## TaW3Mo4 in Pmmm, Re substituting for Mo (next to 8 W), 1 in 16
PBEsol results
density of electronic states g(E) within roughly 0.4 eV on either side of the Fermi level: 0.482 states/eV per atom

## tin germanide (SnGe) in P6_3mc, #186, (10-10) face, 7.5 Å film, hydrogen-capped
PBEsol results
electron affinity (EA): 3.83 eV

## NaAgGaAlO4 in I-4
PBEsol results
C44: 51.26 GPa
highest Γ-point phonon frequency of the simulation cell: 751.2 cm⁻¹
Poisson's ratio (Voigt–Reuss–Hill average): 0.351
polycrystalline longitudinal elastic wave velocity vl: 5.544 km/s
speed of sound (shear waves, polycrystal): 2.656 km/s
Debye characteristic temperature from elastic data: 379.9 K

## Hf4Zr2AlAs2 in Amm2
PET-OMat-S (machine-learned potential) results
speed of sound (shear waves, polycrystal): 2.328 km/s
Debye characteristic temperature from elastic data: 285.7 K

## zirconium niobium molybdenum nitride (Zr3Nb2MoN6) in P3m1, #156, Ta_Nb defect (site 2 of 2), 1 in 8
HSE06 results
remark: doubtful: it includes the strain energy of another functional's geometry
substitutional energy: 0.04 eV

## Y2AuP2O in C2/m, #12, (110) face, 11.5 Å film
HSE06 results
remark: doubtful: it includes the strain energy of another functional's geometry
surface energy: 1.17 J m⁻²

## mercury telluride (HgTe) in F-43m, #216, Sn_Hg defect, 1 in 16
ωB97X results
calculated largest energy gap near the Fermi level: 3.956 eV
calculated ε(lowest unoccupied) − ε(highest occupied): 3.956 eV
observed: undoped HgTe (F-43m): band gap = 0 eV (a semimetal, at an unstated temperature)

## hafnium tin selenide (Hf2SnSe6) in C2/m, #12, atomically thin sheet, 1 layer
rVV10 results
E_vac − E_VBM: 5.92 eV

## face-centered tetragonal indium
r2SCAN-L results
density of electronic states g(E) within roughly 0.4 eV on either side of the Fermi level: 0.472 states/eV per atom

## L12 Pt3Ag, Ir_Pt defect, 1 in 24
PBEsol results
substitutional energy: 0.72 eV

## SrCrMn2F8 in Cmmm, (100) surface, 10.5 Å film
r2SCAN+rVV10 results
remark: not the ground state; doubtful: it includes the strain energy of another functional's geometry
surface energy: 0.53 J m⁻²

## Ca2YAu2AgIn3 in Amm2, #38, (010) face, 13.5 Å film
MGGAC results
E_vac − EF: 3.21 eV